At the PBE level, FeNi2Pt (Pmmm) shows a density of states within about 0.2 eV of the Fermi energy of 1.034 states/eV per atom, a ⟨v_F⟩ of 2.750 10⁵ m/s, a spin polarization ratio near the Fermi energy of -56.10 % and a maximum site-projected spin moment of 2.868 Bohr magnetons.
According to HSE06@PBE, Ga2Al4PAs5 (P3m1) (+1.2% shear strain between [0001] and [1-100]) has a theoretical energy gap of 1.80 eV.
At the PBEsol level, Fe5 Ni4 Pt1 (#123) shows a theoretical energy gap of 0.00 eV.
At the TPSS level, InGa5N6 (P3m1) shows a volume of 12.3 Å3/atom.
At the SevenNet-0 (machine-learned potential) level, Ta8Nb2C5 (C2/m) shows a formation energy from the elements of -0.61 eV atom⁻¹.
At the SevenNet-l3i5 (machine-learned potential) level, BaSrHf2O6 (P4/mmm) (at 12 GPa) shows a volume of 13.6 Å3/atom.
According to PBEsol+D3, In3GaAs2Bi2 (P-4m2) has a softest optical mode frequency at q = 0 (negative if unstable) of 22.60 cm-1.
According to rev-vdW-DF2, Au1 B2 C2 In1 (#164) (in the LiAuB2C2 lattice) has a density of states within about 0.2 eV of the Fermi energy of 0.194 states/eV per atom.
According to optB88-vdW, Ni1 Pt1 (#166) (external pressure of 1.5 GPa) has a magnetic moment of 0.49 μB per atom. In the lab, Ni0.5Pt0.5 (alloy, Fm-3m) at ambient pressure shows a saturation moment per atom of 0.22 μB (average moment per atom).
At the PBEsol level, Ru3 Sb4 (#12) (+2.25% axial strain in the [010] direction) shows a volume of 19.6 Å3/atom.
According to PBEsol, Li2 Nb1 Se2 (#115) (+2.4% biaxial (001) strain at constant perpendicular cell length) has a density of states within about 0.2 eV of the Fermi energy of 0.778 states/eV per atom, an E_strain of 6.182 meV atom⁻¹ and an average in-plane stress (σ_xx + σ_yy)/2 (tensile > 0) of 2.151 GPa.
At the PBE level, Cu1 F4 Ga1 (#65) (external pressure of 1 GPa) shows a theoretical energy gap of 0.00 eV.